Simulation summary

Formula & Symmetry & Case & Theory & Remark & Result & experiment \\
\hline
WRhPt(100) & I4mm, no. 107 & 6.9 Å film & DFT-r2SCAN & - & γ$_{surf}$ 2.80 J/m² & - \\
Fe$_{5}$SbAs$_{3}$ & Imm2, no. 44 & - & DFT-HSE06 & - & electronic density of states near the Fermi level (within about 0.4 eV) 0.306 states/eV per atom; spin polarization near E$_{F}$ -2.32 %; max. atomic spin moment m$_{s}$ 3.050 μ_B & - \\
In$_{2}$S$_{2}$Se & R$\bar{3}$m, no. 166 & sheet, 1 layer & DFT-PBEsol & - & electron affinity 5.81 eV & - \\
Rb2TaF2Br4 & C2/m & - & DFT-PBEsol & - & electronic density of states near the Fermi level (within about 0.2 eV) 0.455 states/eV per atom; polycrystalline shear modulus in the Voigt-Reuss-Hill approximation 5.34 GPa; Hill-averaged Young's modulus 13.61 GPa; polycrystalline Poisson's ratio ν (Hill average) 0.275; longitudinal sound velocity v$_{l}$ (polycrystalline) 1.960 km s⁻¹; transverse acoustic velocity v$_{T}$ in polycrystalline form 1.092 km s⁻¹ & - \\
PbHfO$_{3}$(11$\bar{2}$0) & R$\bar{3}$, no. 148 & 8.5 Å film & HSE12s & - & calculated lowest direct bandgap 4.552 eV & bulk PbHfO3 (perovskite, Pbam): band gap = 3.4 eV (optical measurement) \\
ScNbPt$_{2}$Sn$_{2}$(100) & Pmn2$_{1}$, no. 31 & 4.4 Å film & rev-vdW-DF2 & doubtful: it includes the strain energy of another functional's geometry & γ$_{surf}$ 1.62 J/m² & - \\
chalcopyrite CuBS$_{2}$ & - & Zr atom occupying a Cu lattice site (Zr$_\text{Cu}$), 1 in 10 & DSH & doubtful: the moment doesn't fit the electron count, so bands are partly filled on this k-mesh & calculated widest DOS gap near the Fermi level E$_{F}$ 1.529 eV; calculated energy gap between occupied and unoccupied states 0.000 eV; net spin magnetisation per cell 1.75 μ_B; max. atomic spin moment m$_{s}$ 1.055 μ_B & undoped CuBS2 (I-42d): band gap = 3.61 eV (powder, UV-Vis diffuse reflectance) \\
monoclinic BaCoTe2O8 & C2/m, monoclinic & (100) surface, film thickness 8.5 Å & r²SCAN+rVV10 & - & calculated bandgap 1.08 eV & - \\
MgFe$_{6}$Ge$_{4}$(10$\bar{1}$1) & R$\bar{3}$m, no. 166 & 4.2 Å film & DFT-r2SCAN & doubtful & vacuum work function 4.62 eV & - \\
NbWIr$_{3}$Co$_{3}$ & Amm2, no. 38 & - & DFT-r2SCAN & - & electronic density of states near the Fermi level (within about 0.4 eV) 0.539 states/eV per atom; spin polarization near E$_{F}$ -21.80 %; max. atomic spin moment m$_{s}$ 1.327 μ_B & - \\
antiperovskite Co$_{3}$SnC & Pm$\bar{3}$m, no. 221 & Si atom occupying a C lattice site (Si$_\text{C}$), 1 in 7 & DFT-PBEsol & - & electronic density of states near the Fermi level (within about 0.4 eV) 0.893 states/eV per atom; net spin magnetisation per cell 0.001 μ_B; max. atomic spin moment m$_{s}$ 0.000 μ_B & - \\
La$_{3}$Rh$_{2}$CuIn$_{3}$ & P31m, no. 157 & neutral Cu antisite on the In site (Cu$_\text{In}$), 27-atom cell & N12 & - & electronic density of states near the Fermi level (within about 0.4 eV) 0.699 states/eV per atom & - \\
ScNi$_{2}$B & P3$_{2}$12, no. 153 & Cu atom occupying a Ni lattice site (Cu$_\text{Ni}$), 1 in 18 & SG4 & - & calculated energy gap between occupied and unoccupied states 0.000 eV & - \\
Mg$_{3}$Ag$_{3}$Zn$_{2}$ & P$\bar{1}$, no. 2 & Pd atom occupying an Ag lattice site (Pd$_\text{Ag}$) (8-fold site), 1 in 12 & DFT-PBEsol & - & electronic density of states near the Fermi level (within about 0.4 eV) 0.272 states/eV per atom & - \\
LaAg$_{6}$Al$_{2}$ & P4/mmm, no. 123 & neutral Ag-site vacancy (V$_\text{Ag}$) (14-fold site), 36-atom cell, from the pure elements & DFT-r2SCAN & - & formation energy 0.92 eV & - \\
PbCdSn$_{2}$S$_{4}$ & Pm, no. 6 & neutral S-site vacancy (V$_\text{S}$) (next to 4 Pb and 2 Sn), 32-atom cell & DFT-HSE06 & - & calculated energy gap between occupied and unoccupied states 0.222 eV & - \\